Simulation summary

Within rVV10, YBrClI (P-1) (+1% uniaxial strain along [010]) is found to have a mean electron mass of 1.20 m_e.
Within HSE06+D3, C2HgN2Se2 (C2/m) is found to have a calculated smallest direct gap of 3.132 eV and a hole mass (harmonic mean over directions) of 1.124 m_e.
Sc5PTe4 (Immm) was studied in PBEsol (remark: without LO-TO splitting), where its top optical phonon equals 361 cm-1.
Within PBEsol, KCo2S2 (I4/mmm) (remark: doubtful: it relaxed to a cell whose proportions differ from the given one's by over 8%) is found to have a net moment of 0.33 μB/atom.
C34H42N6NiS4 (P-1) (external pressure of 1.5 GPa) was studied in r2SCAN+D3(BJ) (remark: doubtful: two programs disagree under rVV10), where its lattice constant a equals 6.504 Å, its lattice constant b equals 8.109 Å and its lattice constant c equals 15.78 Å.
KTlMnSnI6 (R3) (constrained to the TlAgMnSnI6 lattice) was studied in LDA, where its calculated band gap equals 0.51 eV.
Within MS0, wurtzite magnesium telluride (uniaxial strain ∥ [11-20]: -4.5%) is found to have a volume of 33.4 Å³/atom. When unstrained MgTe (P63mc) is measured, the volume is 33.00 Å³/atom (diffraction).
Within LDA, KCuMnCl6 (P312) (remark: doubtful: it includes the strain energy of another functional's geometry) is found to have an energy of formation of -1.12 eV/atom.
CoNi2Ge (P4/mmm) was studied in r2SCAN, where its density of states within about 0.2 eV of the Fermi level equals 0.449 states/eV per atom, its mean Fermi velocity equals 2.223 10⁵ m/s, its spin polarisation near the Fermi level equals -58.70 % and its largest spin moment on one atom equals 0.972 μB.
Within r2SCAN, Mg2RhAu3Zn10 (Cm) is found to have a density of 9.249 g/cm³, a mean distance to the nearest neighbour of 2.626 Å, a lattice constant a of 10.37 Å, a lattice constant b of 8.512 Å, a lattice constant c of 5.918 Å and a β of the conventional cell of 106.4 °.
Within PET-OMat-S (machine-learned potential), Mg4La4Al3CdIn4 (P-43m) is found to have a shear modulus (Hill average) of 16.57 GPa, a Young's modulus (Hill average) of 44.62 GPa, an elastic constant C11 of 61.70 GPa, an elastic constant C12 of 41.90 GPa, an elastic constant C44 of 23.39 GPa and a Poisson's ratio (Hill average) of 0.347.
Within HSE06+D3(BJ), C18H12N4 (P-1) (external pressure of 1 GPa) is found to have a calculated smallest direct gap of 2.066 eV.
Within rVV10, NbTeSe (P-3m1) is found to have a lowest optical phonon at the zone centre (negative if imaginary) of 15.69 cm⁻¹.
Within AM05, Hf2TaWCr8 (P-4m2) is found to have a calculated band gap of 0.00 eV.
Within PBEsol, La4SbP2Te (P2/m) is found to have a lowest optical phonon at the zone centre (negative if imaginary) of 71.58 cm⁻¹.
Ba2PbAsBi (Cmc2_1) was studied in EV93, where its calculated band gap equals 0.23 eV.
tetragonal cesium lead bromide (uniaxial strain ∥ [100]: -2%) was studied in r2SCANh, where its calculated smallest direct gap equals 2.686 eV.
Co6Ge5Al (Cmmm) was studied in MACE-MPA-0 (machine-learned potential), where its shear modulus (Hill average) equals 43.66 GPa, its Young's modulus (Hill average) equals 121.7 GPa, its Poisson's ratio (Hill average) equals 0.394, its longitudinal speed of sound in a polycrystal equals 5.346 km/s, its transverse speed of sound in a polycrystal equals 2.240 km/s and its elastic Debye temperature equals 331.1 K.
Ba2AlTaO6 (Fm-3m) was studied in r2SCAN, where its mean electron mass equals 0.92 m_e.
Nb3TiO8 (Pmmm) was studied in r2SCAN, where its density equals 5.474 g/cm³, its mean distance to the nearest neighbour equals 2.001 Å, its lattice constant a equals 2.945 Å, its lattice constant b equals 6.806 Å, its lattice constant c equals 6.881 Å and its mean distance from the Ti site to its 6 nearest neighbours equals 2.005 Å.
TiIrCu4 (F-43m) was studied in HISS, where its calculated band gap equals 0.00 eV.
rhombohedral graphite (carbon) (uniaxial strain ∥ [11-20]: -0.75%) was studied in HSEsol, where its calculated band gap equals 0.00 eV. Experimentally, unstrained C (diamond, Fd-3m) has a band gap of 5.45 eV (298 K).
Within PET-OMat-S (machine-learned potential), K2MgZrSe3S (C2/m) (C2/m-type order, 50% pairs of dissimilar atoms) is found to have a transverse speed of sound in a polycrystal of 2.504 km/s and an elastic Debye temperature of 279.3 K.
Sr2Cr2O5 (Pmmm) (AFM, alternating (001) planes) was studied in r2SCAN-L (remark: doubtful), where its net moment equals 0.11 μB/atom.